[r2SCAN meta-GGA] chalcopyrite CuAlSe2, -1.5% biaxial strain in the (001) plane: calculated smallest direct gap = 1.589 eV [experimental value: unstrained CuAlSe2 (chalcopyrite, I-42d): band gap = 2.7 eV (298 K)]
[HSE06@PBE] double perovskite Ba2CaWO6 (No. 225), -1.6% biaxial strain in the (001) plane: calculated smallest direct gap = 4.712 eV [experimental value: unstrained Ba2CaWO6 (I4/m): band gap = 3.6 eV (powder, diffuse reflectance)]
[r2SCAN meta-GGA] InGa3Sb3As (No. 8) (remark: doubtful: the gap is so narrow that the bands may be crossed or inverted): calculated smallest direct gap = 0.083 eV
[PBE0@PBE] GaAl5P3As3 (No. 156), +2% biaxial strain in the (0001) plane: calculated smallest direct gap = 2.654 eV